Simulation summary

PBEsol gives orthorhombic UIrSi in Pnma a cell volume per atom of 16.4 A^3/atom.
PBE gives rhombohedral LaSc(BO₃)₂ in R3̄ a cell volume per atom of 12.1 A^3/atom.
r2SCAN gives cubic perovskite SrCoO3 in Pm-3m a cell volume per atom of 10.9 A^3/atom. Experiment gives it a volume of 11.23 Å³/atom (diffraction).
r2SCAN gives monoclinic Ba₃Tl₂P₄ in C2/c a cell volume per atom of 31.1 A^3/atom.
PBE predicts that orthorhombic YPdGa₂ in Cmcm has a cell volume per atom of 18.7 A^3/atom.
r2SCAN gives tetragonal BiCuF₆ in P4₂/m a cell volume per atom of 12.3 A^3/atom.
r2SCAN predicts that rhombohedral LaPa₂Zn₉ in R3̄m has a cell volume per atom of 18.1 A^3/atom.
r2SCAN+U gives tetragonal LiTiO₂ in I4₁/a a cell volume per atom of 9.5 A^3/atom.
HSEsol predicts that tetragonal Cs₂GeI₂Br₄ in P4/mmm has a cell volume per atom of 36.8 A^3/atom.
r2SCAN predicts that rhombohedral HfAuAl in R3m has a cell volume per atom of 19.4 A^3/atom.
r2SCAN+rVV10 gives hexagonal Na₅AuAs₂ in P6₃/mmc a cell volume per atom of 24.5 A^3/atom.
r2SCAN predicts that cubic Gd₄AuBi₃ in Pm3̄m has a cell volume per atom of 31.3 A^3/atom.
r2SCAN gives orthorhombic Ba₆NiZnSn in Immm a cell volume per atom of 41.8 A^3/atom.
r2SCAN gives Ba3HfSn2O9 in P-3m1 a cell volume per atom of 14.2 A^3/atom.
r2SCAN+rVV10 predicts that orthorhombic CuC₄N₃ in Ima2 has a cell volume per atom of 13.4 A^3/atom.
r2SCAN predicts that cubic BPO₄ in F4̄3m has a cell volume per atom of 13.3 A^3/atom. When BPO4 (P3121) is measured, the volume is 9.48 Å³/atom (diffraction).
PBE gives CsCl-type GdAu a cell volume per atom of 24.2 A^3/atom. When GdAu (Pm-3m) is measured, the volume is 23.35 Å³/atom (diffraction).
r2SCAN+rVV10 gives rhombohedral Ca₂ZrN₂ in R3̄m a cell volume per atom of 17.2 A^3/atom.
r2SCAN+U predicts that monoclinic Sr₃Cr₁₀O₁₆ in P2₁/m has a cell volume per atom of 11.0 A^3/atom.
r2SCAN+rVV10 predicts that hexagonal TlBiTe₂ in P6₃/mmc has a cell volume per atom of 34.9 A^3/atom.
r2SCAN gives orthorhombic CoPd₂Te₂ in Ibam a cell volume per atom of 18.4 A^3/atom.
r2SCAN predicts that orthorhombic YBeB₄ in Cmmm has a cell volume per atom of 9.4 A^3/atom.
r2SCAN+rVV10 predicts that monoclinic ThCCl in C2/m has a cell volume per atom of 21.7 A^3/atom.
r2SCAN predicts that orthorhombic Os₂SiB in Pnma has a cell volume per atom of 11.6 A^3/atom.
r2SCAN gives orthorhombic Cr₂IrB₂ in Pnnm a cell volume per atom of 10.2 A^3/atom.
r2SCAN predicts that tetragonal Cs₃AuSn₂ in I4̄2m has a cell volume per atom of 59.3 A^3/atom.
PBE predicts that RbAuI2 in R-3m has a cell volume per atom of 63.9 A^3/atom.
HSE06 predicts that monoclinic Dy₂O₃ has a cell volume per atom of 13.7 A^3/atom. In experiments on Dy2O3 (Ia-3), the volume is 15.01 Å³/atom (diffraction).
HSE06 gives trigonal SrAlGeH in P3m1 a cell volume per atom of 19.4 A^3/atom.
r2SCAN gives cubic NaLi₂Bi in Fm3̄m a cell volume per atom of 21.1 A^3/atom.
r2SCAN+U gives cubic FeCrF₆ in Fm3̄m a cell volume per atom of 14.1 A^3/atom.
r2SCAN predicts that hexagonal Mn₃Cu₃As₂P in P6̄2m has a cell volume per atom of 14.6 A^3/atom.